DFT results

r²SCAN gives Ca₄RuO₆ (space group R3̄c) a volume of 12.8 Å³/atom. MACE-MPA-0 (machine-learned potential) gives LaOH (space group R3̄m) an elastic constant C44 of 37.10 GPa, a Poisson's ratio (Hill average) of 0.277, a longitudinal speed of sound in a polycrystal of 4.997 km/s, a transverse speed of sound in a polycrystal of 2.776 km/s and an elastic Debye temperature of 368.0 K. HSE06+D3(BJ) gives ScHSSe (space group Cmc2₁) (+3% (010) biaxial strain) an onset of strong absorption (10 per μm) of 3.132 eV, a reflectance at 589 nm of 18.05 %, a refractive index at 589 nm of 2.478, an extinction coefficient at 589 nm of 0.000, a refractive index at 193 nm of 1.690 and an extinction coefficient at 193 nm of 1.410. r²SCAN predicts that Fe₄TiSnO₈ (space group I4̄m2) has a largest spin moment on one atom of 3.630 μB. HSE06 gives TaPt₆Pb (space group Amm2) (-1% (100) biaxial strain) a calculated band gap of 0.00 eV. HSE06 gives Cs₄Au₂SbP (space group Amm2) a volume of 39.6 Å³/atom. PET-OMat-S (machine-learned potential) gives Mn₂PtPd (space group Pmmm) (remark: not the ground state) a bulk modulus of 121 GPa. HSE06 gives K₅AgO₂Se (space group P4/mmm) (+2% [001] uniaxial strain) a mean electron mass of 0.56 m_e. PBEsol predicts that Sr₄CuAuBi₂ (space group P4/mmm) has a bulk modulus of 38 GPa. CHGNet 0.3.0 (machine-learned potential) predicts that V3GeN (space group Cmcm) (+1.2% biaxial strain in the (001) plane) has an energy relative to the unstrained cell of 1.157 meV/atom and a mean in-plane stress, positive in tension of 1.182 GPa. r²SCAN gives Mg₃Zn₃S₅Se (space group P1) (-2.4% [100] uniaxial strain) a hole mass (harmonic mean over directions) of 0.621 m_e, an energy relative to the unstrained cell of 2.778 meV/atom and a uniaxial stress, positive in tension of -1.647 GPa. PBEsol predicts that NpRh2Ge2 (space group I4/mmm) (+3% uniaxial strain along [001]) has a net moment of 0.83 μB/atom. SevenNet-0 (machine-learned potential) predicts that MnRh2In (space group P4/mmm) (+1% biaxial strain in the (001) plane) (remark: without LO-TO splitting) has a top optical phonon of 208 cm-1. r2SCAN+D4 gives C2H8IN (space group C2/m) a hole mass (harmonic mean over directions) of 1.719 m_e. PBEsol+SOC predicts that Ir₃Rh₅ (space group P4/mmm) has a calculated band gap of 0.00 eV. SevenNet-0 (machine-learned potential) gives In₂Ga₂PSb₃ (space group R3̄m) an elastic constant C44 of 23.62 GPa, a Poisson's ratio (Hill average) of 0.354, a longitudinal speed of sound in a polycrystal of 3.224 km/s, a transverse speed of sound in a polycrystal of 1.532 km/s and an elastic Debye temperature of 176.4 K. TM gives Au₇Ag₂In₂ (space group C2/m) (+0.5% [001] uniaxial strain) a density of states within about 0.4 eV of the Fermi level of 0.298 states/eV per atom. PBEsol predicts that MnPt3Ni4 (space group P4/mmm) (remark: not the ground state) has an energy of formation of -0.05 eV/atom. r²SCAN gives CrRuP (space group Pnma) (at 2.5 GPa) a volume of 13.2 Å³/atom. optB88-vdW predicts that Cu₂HgPbS₂Te₂ (space group Fmm2) (keeping the Cu₂HgGeS₂Te₂ lattice) has a density of states within about 0.2 eV of the Fermi level of 0.218 states/eV per atom. r2SCAN+rVV10 gives Mo4AlGeC2 (space group P-6m2) (+1.2% biaxial strain in the (10-10) plane) a volume of 13.4 Å³/atom. MACE-MPA-0 (machine-learned potential) gives La₂CoIr₃B₄C₂ (space group P4̄m2) a volume of 12.8 Å³/atom. r2SCAN+D3(BJ) predicts that Se₂S (space group P2₁) (-2.4% (001) biaxial strain) (remark: doubtful: it relaxed to a cell whose proportions differ from the given one's by over 8%) has a volume of 25.8 Å³/atom. r2SCAN+SOC gives Zr₃AlS (space group Cmcm) a density of states within about 0.2 eV of the Fermi level of 0.666 states/eV per atom. optB86b-vdW gives HfSnPtS₆ (space group P3̄1c) a calculated smallest direct gap of 1.469 eV. PBEsol gives Cd3ZnSe3Te (space group Pmm2) a shear modulus (Hill average) of 17.04 GPa, a Young's modulus (Hill average) of 46.07 GPa, a Poisson's ratio (Hill average) of 0.351, a longitudinal speed of sound in a polycrystal of 3.625 km/s and a transverse speed of sound in a polycrystal of 1.735 km/s. optB86b-vdW gives cupric oxide (CuO) (space group P4₂/mmc) (+1.5% (110) biaxial strain) a density of states within about 0.2 eV of the Fermi level of 0.563 states/eV per atom, a mean Fermi velocity of 2.948 10⁵ m/s, an energy relative to the unstrained cell of 1.975 meV/atom and a mean in-plane stress, positive in tension of 1.983 GPa. r2SCAN+rVV10 gives HfSSe (space group P6₃mc) a lattice constant a of 3.687 Å, a lattice constant c of 12.23 Å, a density of 6.678 g/cm³ and a mean distance to the nearest neighbour of 2.580 Å. v2-sregTM gives Fe₃Sn (space group Pm3̄n) a net moment of 1.94 μB/atom. Experiment gives Fe3Sn (P63/mmc) a saturation moment per atom of 1.7 μB (single crystal, 2 K, SQUID magnetometry). PBEsol gives V2Pd3Pt3 (space group Fmmm) (remark: without LO-TO splitting) a top optical phonon of 244 cm-1. r²SCAN predicts that Ru₄Rh₃ (space group I4/mmm) (keeping the Ru₄Pt₃ lattice) has a calculated band gap of 0.00 eV. DD-RSH-CAM gives MgPbS₂ (space group Pmc2₁) (keeping the MgHgS₂ lattice) a calculated band gap of 1.45 eV.